- AgCuSb2Se4 in P21/m: r2SCAN+D4 mean atomic volume 25.1 A^3/atom
- Cu3SbS3 in Pnma: HSE06+D3 mean atomic volume 17.3 A^3/atom; vs experiment: Cu3SbS3 (I-43m): volume = 19.51 Å³/atom (diffraction)